Calculated properties

compound, symmetry, system, method, result, experiment
triclinic C4GeSi6Sn, "P1, no. 1", -, DFT-r2SCAN, cell length a 3.194 Å; unit-cell parameter b 5.659 Å; c-axis length 9.226 Å; ρ 4.122 g/cm3; mean nearest-neighbour (NN) spacing 2.004 Å; shortest Sn–neighbor distance in the first coordination shell 2.473 Å, -
hexagonal MnO3Sr, "P6_3/mmc, no. 194", nonmagnetic calculation, DFT-PBE, cell length a 5.449 Å; c-axis length 4.734 Å; ρ 5.198 g/cm3; mean nearest-neighbour (NN) spacing 2.051 Å, -
B20 MnSi, -, uniaxial [111] strain of +1.6%, DFT-PBEsol, cell length a 4.486 Å; ρ 6.111 g/cm3; mean nearest-neighbour (NN) spacing 2.266 Å; shortest Si–neighbor distance in the first coordination shell 2.259 Å; longest Si bond length in the first coordination shell 2.804 Å; mean lateral strain ε_lat -0.331 %, "unstrained MnSi (P213): a = 4.556 Å (diffraction); unstrained MnSi (cubic, P213): density 5.9 g/cm³"
monoclinic PdSeTe, "P2_1/c, no. 14", uniaxial [001] strain of +0.8%, DFT-PBE, cell length a 6.673 Å; unit-cell parameter b 6.361 Å; c-axis length 6.549 Å; ρ 7.479 g/cm3; mean nearest-neighbour (NN) spacing 2.599 Å; shortest Te–neighbor distance in the first coordination shell 2.688 Å, -
tetragonal Al2LaO6Y, "P4/mmm, no. 123", -, DFT-PBEsol, cell length a 3.725 Å; c-axis length 7.447 Å; ρ 6.071 g/cm3; mean nearest-neighbour (NN) spacing 2.006 Å, -
monoclinic MoSnTe6Ti, "Cm, no. 8", -, rev-vdW-DF2, cell length a 14.69 Å; unit-cell parameter b 3.734 Å; c-axis length 9.218 Å; ρ 6.927 g/cm3; mean nearest-neighbour (NN) spacing 2.780 Å; β (conventional cell) 102.9 deg, -
CuGaO2, P4mm, -, PBE+D3(BJ), cell length a 3.937 Å; c-axis length 3.185 Å; ρ 5.558 g/cm3; mean nearest-neighbour (NN) spacing 1.996 Å, CuGaO2 (R-3m): density 6.034 g/cm³ (X-ray)
Ge9Sn2Si, Cm, -0.75% uniaxial strain along [001], DFT (LDA), cell length a 7.036 Å; unit-cell parameter b 12.23 Å; c-axis length 6.981 Å; ρ 5.382 g/cm3; mean nearest-neighbour (NN) spacing 2.436 Å; shortest Sn–neighbor distance in the first coordination shell 2.575 Å, -
tetragonal DyEuNi2Pb, "P4_2/mnm, no. 136", -, PBE+U, cell length a 7.507 Å; c-axis length 7.714 Å, -
hexagonal Cl6CsMg2Rb, "P-6m2, no. 187", ε_biax = -2% in the (0001) plane, DFT-PBE, cell length a 7.190 Å; c-axis length 6.262 Å; ρ 2.842 g/cm3; mean nearest-neighbour (NN) spacing 2.728 Å; shortest Cl–neighbor distance in the first coordination shell 2.510 Å; longest Cl bond length in the first coordination shell 2.512 Å, -
trigonal SSe7W4, "P3m1, no. 156", ε_biax = -2.4% in the (0001) plane, PBE+D3(BJ), cell length a 3.186 Å; c-axis length 25.66 Å; ρ 9.724 g/cm3; mean nearest-neighbour (NN) spacing 2.502 Å; shortest Se–neighbor distance in the first coordination shell 2.520 Å; longest Se bond length in the first coordination shell 2.527 Å, -
WReS4, P-6m2, at 1 GPa, rVV10, cell length a 3.228 Å; c-axis length 12.11 Å; ρ 7.572 g/cm3; mean nearest-neighbour (NN) spacing 2.430 Å; mean distance between the sulfur site and the 3 closest atoms 2.430 Å, -
cubic GeHfO6Sr2, "Fm-3m, no. 225", -, DFT-r2SCAN, cell length a 7.898 Å; ρ 7.042 g/cm3; mean nearest-neighbour (NN) spacing 2.090 Å, -
Au2Cu2In, P3m1, -, DFT-PBEsol, cell length a 2.897 Å; c-axis length 22.00 Å; ρ 13.21 g/cm3; mean nearest-neighbour (NN) spacing 2.679 Å, -
rhombohedral AlInO3, "R32, no. 155", -, DFT-PBEsol, cell length a 5.193 Å; c-axis length 13.62 Å; ρ 5.944 g/cm3; mean nearest-neighbour (NN) spacing 1.976 Å; shortest O–neighbor distance in the first coordination shell 1.929 Å; longest O bond length in the first coordination shell 2.076 Å, -
MoS4W, -, free-standing 2D crystal, DFT-r2SCAN, cell length a 3.184 Å; unit-cell parameter b 5.515 Å; mean nearest-neighbour (NN) spacing 2.405 Å; geometric thickness (center to center of the outermost atoms) 3.113 Å; shortest S–neighbor distance in the first coordination shell 2.402 Å; longest S bond length in the first coordination shell 2.414 Å, -
cubic O3RuSr, "Pm-3m, no. 221", -, DFT-PBEsol, cell length a 3.908 Å; ρ 6.583 g/cm3; mean nearest-neighbour (NN) spacing 2.116 Å, "O3RuSr (orthorhombic, Pnma): density 6.484 g/cm³"
MnFePtNi9, Amm2, -, DFT-PBEsol, cell length a 3.524 Å; unit-cell parameter b 5.007 Å; c-axis length 15.04 Å; ρ 10.44 g/cm3; mean nearest-neighbour (NN) spacing 2.456 Å, -
orthorhombic IrO4Ti, "Cmmm, no. 65", uniaxial [001] strain of +2%, DFT-PBEsol, cell length a 6.370 Å; unit-cell parameter b 6.389 Å; c-axis length 3.119 Å; ρ 7.955 g/cm3; mean nearest-neighbour (NN) spacing 1.967 Å; shortest Ti–neighbor distance in the first coordination shell 1.970 Å, -
rhombohedral Sb2Te3, "R-3m, no. 166", ε_biax = +2% in the (0001) plane, PBE+D3(BJ), cell length a 4.357 Å; c-axis length 29.23 Å; ρ 6.493 g/cm3; mean nearest-neighbour (NN) spacing 3.054 Å; shortest Sb–neighbor distance in the first coordination shell 3.025 Å; longest Sb bond length in the first coordination shell 3.166 Å, "unstrained Sb2Te3 (R-3m): a = 4.27, c = 30.4 Å (single crystal, approximate, hexagonal cell); unstrained Sb2Te3 (tetradymite, R-3m): density 6.44 g/cm³"
cristobalite-type BPO4, I-4, -, DFT-PBE, cell length a 4.440 Å; c-axis length 6.711 Å; ρ 2.656 g/cm3; mean nearest-neighbour (NN) spacing 1.485 Å, "a = 4.332, c = 6.64 Å (high-cristobalite type, X-ray diffraction), density 2.81 g/cm³"
tetragonal HgI4Mg, "P-4m2, no. 115", -, PBE+D3(BJ), cell length a 4.355 Å; c-axis length 12.63 Å; ρ 5.077 g/cm3; mean nearest-neighbour (NN) spacing 2.792 Å, -
Mg2Cu3O5, Imm2, -, DFT-r2SCAN, cell length a 3.209 Å; unit-cell parameter b 15.78 Å; c-axis length 4.516 Å; ρ 4.636 g/cm3; mean nearest-neighbour (NN) spacing 1.934 Å, -
hexagonal IrRu5, "P-6m2, no. 187", -, DFT-PBEsol, cell length a 2.696 Å; c-axis length 12.79 Å; ρ 14.38 g/cm3; mean nearest-neighbour (NN) spacing 2.625 Å; shortest Ru–neighbor distance in the first coordination shell 2.611 Å; longest Ru bond length in the first coordination shell 2.696 Å, -